Calculations on rhombohedral CaCoTiP3O12 [R3c] with DFT (r2SCAN) yield a calculated electronic band gap of 1.1 eV.
With hybrid DFT (HSE06), we obtain for pyrochlore Mn2Tl2O7 a calculated electronic band gap of 1.1 eV. In experiments on it, the optical gap is 1.6 eV (pyrochlore, 295 K, approximate, from onset of optical conductivity, reflectivity Kramers-Kronig analysis).
With hybrid DFT (HSE06), we obtain for monoclinic ordered AgIn0.5Al0.5TeSe [C2] a calculated electronic band gap of 1.5 eV.
Calculations on monoclinic SnZrO4 [P2/c] with hybrid DFT (HSE06) yield a calculated electronic band gap of 5.3 eV.
Calculations on triclinic Mg15PbGe8Si8N32 [P1] (start: r²SCAN) with GW (G0W0 from r²SCAN) yield a calculated electronic band gap of 2.8 eV.
With hybrid DFT (HSE06), we obtain for triclinic TaZr7Hf8O32 [P1] a calculated electronic band gap of 1.4 eV.
Calculations on orthorhombic InSbSe3 [Cmc21] with r²SCAN+rVV10 yield a calculated electronic band gap of 0.5 eV. In the lab, InSbSe3 (Pnma) shows a band gap of 0.92 eV (optical measurement).
With hybrid DFT (HSE06), we obtain for orthorhombic N2O [Pnma] a calculated electronic band gap of 7.6 eV.
Calculations on cubic NbTi15N16 [Im-3m] with DFT (r2SCAN) yield a calculated electronic band gap of 0.0 eV.
With hybrid DFT (HSE06), we obtain for orthorhombic PdTbAs [Pnma] (remark: 4f levels left out) a calculated electronic band gap of 0.0 eV.
Calculations on Mg2HgCdSe4 [Pmn21] with hybrid DFT (HSE06) yield a calculated electronic band gap of 2.1 eV.
Calculations on triclinic Mo6BiY35O72 [P1] with hybrid DFT (HSE06) yield a calculated electronic band gap of 2.8 eV.
Calculations on monoclinic Al4La2Ba6O15 [Cc] with DD-RSH-CAM with spin-orbit coupling yield a calculated electronic band gap of 6.8 eV.
With hybrid DFT (HSE06), we obtain for tetragonal BaTe3 [P-421m] a calculated electronic band gap of 1.5 eV.
With r²SCAN+U+rVV10, we obtain for trigonal NiGeTeO6 [P-31c] a calculated electronic band gap of 2.9 eV.
Calculations on cubic MgSm2Se4 [Fd-3m] with r²SCAN+rVV10 (remark: 4f levels left out) yield a calculated electronic band gap of 1.5 eV.
With DD-r²SCANH with spin-orbit coupling, we obtain for CuGa3P2Se2 [P-4m2] a calculated electronic band gap of 1.5 eV.
With hybrid DFT (HSE06), we obtain for Ti2Sn [P-62m] a calculated electronic band gap of 0.0 eV.
Calculations on monoclinic GaNaP [C2/m] with DD-RSH-CAM with spin-orbit coupling yield a calculated electronic band gap of 1.5 eV.
Calculations on triclinic Cd2P2O7 [P-1] with hybrid DFT (HSE06) yield a calculated electronic band gap of 4.8 eV.
Calculations on hexagonal GaScZn3BaO7 [P63mc] with hybrid DFT (HSE06) yield a calculated electronic band gap of 4.2 eV.
Calculations on monoclinic Be15ZnTe8S8 [C2] with r²SCANh yield a calculated electronic band gap of 3.1 eV.
With hybrid DFT (HSE06), we obtain for Tl2Cu2SnTe4 [Fmm2] a calculated electronic band gap of 0.8 eV.
With DD-r²SCANH with spin-orbit coupling, we obtain for Ba2Sb2O7 [P-1] a calculated electronic band gap of 4.8 eV.
With G0W0 with spin-orbit coupling, we obtain for Cd2Zn2TeSe3 [C2] a calculated electronic band gap of 1.8 eV.
With r²SCAN+rVV10, we obtain for tetragonal ordered ZnTe0.2Se0.8 [I-4] a calculated electronic band gap of 1.8 eV.
Calculations on Ho2MgSi2 [P4/mbm] with DFT (r2SCAN) (remark: 4f levels left out) yield a calculated electronic band gap of 0.0 eV.
Calculations on Na2Zn2S3 [P21/c] with hybrid DFT (HSE06) yield a calculated electronic band gap of 3.2 eV. Measurements on Na2Zn2S3 (C2/c) find a band gap of 3.6 eV (powder, diffuse reflectance).
With DD-RSH-CAM with spin-orbit coupling, we obtain for triclinic ordered Hf0.75Zr0.25O2 [P-1] a calculated electronic band gap of 6.6 eV.
Calculations on Cs2Mg(SeO4)2·6H2O [P21/c] with hybrid DFT (HSE06) yield a calculated electronic band gap of 6.2 eV.
With DD-RSH-CAM with spin-orbit coupling, we obtain for Cd8Te7Se [F-43m] a calculated electronic band gap of 1.5 eV.
With DFT (r2SCAN), we obtain for orthorhombic Pd3Rh3Zr2 [Pmmm] a calculated electronic band gap of 0.0 eV.